Computed values

According to SevenNet-0 (machine-learned potential), Sc2SnO5 (Cmcm) (remark: without LO-TO splitting) has an ω_max(Γ) of 712 cm-1.
At the SevenNet-0 (machine-learned potential) level, MgCaCl4 (C2/m, No. 12) (C2/m order with 50% unlike pairs) (remark: doubtful: it includes the strain energy of another functional's geometry) shows an enthalpy of formation of -2.2 eV atom⁻¹.
At the rev-vdW-DF2 level, ordered W0.25Mo0.75Te2 (Imm2, No. 44) (+3% biaxial strain in the (010) plane, other dimensions held) shows an average in-plane stress (σxx + σyy)/2 (tensile > 0) of 4.174 GPa.
At the DFT-PBE level, LiTaS2 (P63/mmc, No. 194) shows an atomic volume of 19 A^3/atom.
According to DFT-PBEsol, Na3P (Fm-3m, No. 225) has a theoretical direct band gap of 0.637 eV.
According to DFT-PBE, ordered In0.625Al0.375N (P3m1, No. 156) has a hole effective mass mh* harmonically averaged over directions of 0.272 mₑ.
At the DFT-PBE level, ordered Ge0.25Si0.75 (P3m1, No. 156) (+1.2% biaxial strain in the (0001) plane) (remark: doubtful: the gap is so narrow that the bands may be inverted) shows an electron band mass of 0.31 mₑ.
According to HSE06@PBE, ordered ZnSe0.5Te0.5 (P2, No. 3) has a theoretical bandgap of 1.3 eV. Experiment gives ZnSe0.5Te0.5 (alloy, F-43m) a band gap of 2.12 eV.
At the DFT-PBE level, Bi2P2Se3 (R-3m) (remark: doubtful: it includes the strain energy of another functional's geometry) shows an enthalpy of formation of 0.1 eV atom⁻¹.
At the DFT-PBEsol level, Sn4Ge9Pb3 (P3m1, No. 156) shows an average DOS within approximately ±0.4 eV of the Fermi level of 0.236 states/eV per atom.
According to DFT-PBEsol, Al2NP (Pmn21, No. 31) has a modulus of rigidity (Hill average) of 51.71 GPa and a VRH-averaged elastic modulus E of 135.6 GPa.
At the LDA+SOC level, rock-salt GeSe (Fm-3m, No. 225) shows an enthalpy of formation of -0.2 eV atom⁻¹. As measured, GeSe (Pnma) has a formation enthalpy of -50.3 kJ/mol, or -0.26066 eV/atom (298.15 K).
At the PET-OMAD-S (machine-learned potential) level, Hf3Ti5N8 (Pmmm) (+0.8% uniaxial strain along [100]) shows a strain energy Es of 1.066 meV/atom and a tension-positive uniaxial stress of 4.133 GPa.
According to DFT (LDA), MnCr3Si4 (R3, No. 146) (+1.6% biaxial strain in the (0001) plane, other dimensions held) (remark: doubtful) has a max. atomic spin moment ms of 0.410 μB.
At the DFT-PBE level, NbIr2RuO8 (Cmm2, No. 35) (-0.8% uniaxial strain along [001]) shows a d_max from Ru to its first coordination shell of 2.010 Å and an average Poisson strain of 0.314 %.
According to DFT-r2SCAN, VTaO5 (P21/m, No. 11) (-1% uniaxial strain along [100]) (remark: doubtful: the cell's symmetry or starting geometry may have kept it from a lower structure) has a smallest first-neighbour distance of tantalum of 1.902 Å.
At the PBE+D3(BJ) level, AlB3N4 (Pmm2, No. 25) shows an atomic volume of 10 A^3/atom.
According to RPBE+D3, cubic Laves phase Zn2Mg has an average DOS within approximately ±0.2 eV of the Fermi level of 0.233 states/eV per atom.
At the DFT-PBE level, YLuO3 (P3m1) (+1.2% biaxial strain in the (0001) plane) shows a perpendicular strain ε⊥ along the (0001) normal of -1.269 %.
According to DFT-PBE, CdPbSeTe (R3m, No. 160) (+2.4% biaxial strain in the (10-10) plane, other dimensions held) has an average in-plane stress (σxx + σyy)/2 (tensile > 0) of 2.213 GPa.
At the rSCAN level, NiAs-type TiSb (P63/mmc) shows an enthalpy of formation of -0.6 eV atom⁻¹. Measurements on it find a formation enthalpy of -127 kJ/mol (give or take 0.025, at 298 K, by direct synthesis calorimetry).
At the rev-vdW-DF2 level, CrWSe4 (P-6m2, No. 187) shows a bulk modulus K of 49 GPa.
According to PBE+D3(BJ), Sn2Ag4Na (R-3m, No. 166) has a theoretical bandgap of 0.0 eV.
At the r²SCAN+rVV10 level, Ge3Zr2TiO9 (Amm2, No. 38) (remark: doubtful) shows an electron band mass of 2.10 mₑ.
At the PBE0 level, ordered Sc0.75Ga0.25N (R-3m, No. 166) shows a theoretical direct band gap of 3.458 eV.
According to LAK, Cu2NiSn (Cmcm) (+1% biaxial strain in the (001) plane) has an average DOS within approximately ±0.2 eV of the Fermi level of 0.447 states/eV per atom.
According to PBE+SOC, an ultrathin sheet of ReVS4 has an E_vac − E_VBM of 5.6 eV.
According to DFT-PBE, TiHf4CN4 (R3m, No. 160) (-0.75% uniaxial strain along [11-20]) has an average Poisson strain of 0.190 %.
According to DFT-r2SCAN, ordered Sn0.5Ge0.5C7 (P-4m2, No. 115) (-0.5% biaxial strain in the (001) plane) has a strain energy Es of 0.871 meV/atom and an average in-plane stress (σxx + σyy)/2 (tensile > 0) of -3.466 GPa.
At the HSE06@PBE level, ordered Ge1.5Si1.5N4 (Cc, No. 9) shows a theoretical direct band gap of 4.650 eV.
According to DFT-PBEsol, W2MoS9 (Cmmm, No. 65) has an average DOS within approximately ±0.4 eV of the Fermi level of 0.585 states/eV per atom.
At the DFT-PBE level, M-type TaLuO4 shows an atomic volume of 12 A^3/atom. When TaLuO4 (P2/c) is measured, the volume is 11.92 Å³/atom (diffraction).